DFT results

## Al in R-3m, #166
PET-OMAD-S (machine-learned potential) results
bulk modulus B: 78 GPa
expt.: Al (Fm-3m): bulk modulus = 77 GPa (approximate value)

## K6Fe2O5 in Cm, #8
SOGGA results
highest spin magnetic moment among all atomic sites: 3.232 μB

## MgYRh2Ga2 in P-3m1, #164
MACE-MPA-0 (machine-learned potential) results
Hill-averaged shear modulus GH: 39.50 GPa
Young's modulus (Voigt–Reuss–Hill average): 103.2 GPa
elastic tensor component C11: 172.6 GPa
elastic tensor component C12: 76.66 GPa
elastic tensor component C13: 55.29 GPa
elastic tensor component C33: 109.6 GPa

## In2PbC in P63/mmc
HSE results
electronic DOS in a window of about ±0.2 eV centered on the Fermi energy: 0.218 states/eV per atom

## PbP in P-3m1, #164
r2SCAN+D3(BJ) results
average volume per atom: 23.8 Å³/atom

## NaBrF2 in R-3m, #166, -3.6% biaxial strain in the (0001) plane
rMS-RPBEl results
average volume per atom: 19.7 Å³/atom

## C10H22MnN4O16P4 in P-1, #2, at 7.5 GPa
HSE results
remark: doubtful
me*: 7.89 m₀

## Pb2AlTaO6 in P4/mmm
GGA-PBEsol results
hole eff. mass (directional harmonic avg.): 0.459 m₀
median energy of optical transitions: 5.862 eV

## MnTiF6 in P-1, #2, -3% biaxial strain in the (010) plane, other dimensions held
BLYP results
computed band gap: 1.14 eV

## Fe9O10 in P-1, #2
GGA-PBEsol results
remark: not the ground state
average volume per atom: 9.8 Å³/atom

## K2Ru4As3P in Amm2, #38
HSE results
electronic DOS in a window of about ±0.2 eV centered on the Fermi energy: 0.367 states/eV per atom

## FePdNi3 in Cmcm
PET-OMat-S (machine-learned potential) results
formation enthalpy: -0.05 eV atom⁻¹

## TaW3Pt2 in Cmmm, #65
r²SCAN results
formation enthalpy: -0.18 eV atom⁻¹

## Be3Zn3S4Te2 in P3m1, #156
GGA-PBEsol results
remark: without LO-TO splitting
highest phonon wavenumber at q = 0 (without LO–TO splitting): 619 cm-1

## W2CoAl3 in R-3m, #166
r²SCAN results
average volume per atom: 13.5 Å³/atom

## CrHfF6 in I4/mmm, #139, at 9 GPa
CAM-B3LYP results
remark: doubtful
computed band gap: 6.12 eV

## W7Si in Fmmm
GGA-PBEsol results
remark: doubtful: it relaxed to a cell whose proportions differ from the given one's by over 8%
electronic DOS in a window of about ±0.2 eV centered on the Fermi energy: 0.452 states/eV per atom

## ZrPd6Bi in P4/mmm, #123
rSCAN results
electronic DOS in a window of about ±0.2 eV centered on the Fermi energy: 0.429 states/eV per atom

## KPrS2 in R-3m, #166, +1.6% biaxial strain in the (0001) plane, other dimensions held
vdW-DF2 results
remark: doubtful: the cells may be in different spin or electronic states, so their differences needn't come from the stated change
electronic DOS in a window of about ±0.2 eV centered on the Fermi energy: 1.674 states/eV per atom
Fermi-surface average of vF: 0.455 10⁵ m/s

## Sb2Ga2Se3Te3 in P2/m, #10, +1.8% shear strain between [010] and [100]
TASK results
electronic DOS in a window of about ±0.2 eV centered on the Fermi energy: 0.312 states/eV per atom

## ScBi2Se4 in R-3m, #166
rVV10 results
formation enthalpy: -0.71 eV atom⁻¹

## AuPd2AgSn2 in P3m1, #156
PET-OMat-S (machine-learned potential) results
average volume per atom: 18.6 Å³/atom

## AgAsSeS in R3m, #160
v2-sregTM results
computed direct gap Eg,dir: 0.995 eV

## TiTaW4 in F-43m, #216
r²SCAN results
density: 15.47 g/cm^3
mean nearest-neighbor separation: 2.787 Å
lattice constant a: 7.453 Å
mean distance d_avg of the 6 nearest atoms from the W site: 2.635 Å

## Mg3HgAg2 in P4/mmm, #123
SevenNet-0 (machine-learned potential) results
lowest Γ-point phonon frequency excluding acoustic modes (imaginary reported as negative): 45.49 cm-1

## Ni2GeO4 in Fd-3m, #227
r²SCAN results
average volume per atom: 9.9 Å³/atom

## GaSCl in P3m1, #156
LDA results
remark: doubtful: it includes the strain energy of another functional's geometry
relative energy E_rel (reference: R3m structure): 1.41 meV/atom

## Li3VO4 in I4/mmm
HSE results
average volume per atom: 8.1 Å³/atom
expt.: Li3VO4 (Pmn21): volume = 10.65 Å³/atom (diffraction)

## Au2GaBSe4 in Ama2
HSE results
remark: doubtful: it includes the strain energy of another functional's geometry
formation enthalpy: -0.14 eV atom⁻¹

## TiNBr in R-3m
SCAN+rVV10 results
average volume per atom: 16.1 Å³/atom
expt.: TiNBr (Pmmn): volume = 18.26 Å³/atom (diffraction)

## AgMnAuAsTe4 in I-4, #82
PBEsol+SOC results
magnetic moment: 0.51 μB/atom

## Te3As4 in R-3m, +2.4% biaxial strain in the (0001) plane, other dimensions held
rev-vdW-DF2 results
electronic DOS in a window of about ±0.2 eV centered on the Fermi energy: 0.077 states/eV per atom
ΔE vs. the undeformed cell: 11.51 meV/atom
average in-plane stress (tensile positive): 2.864 GPa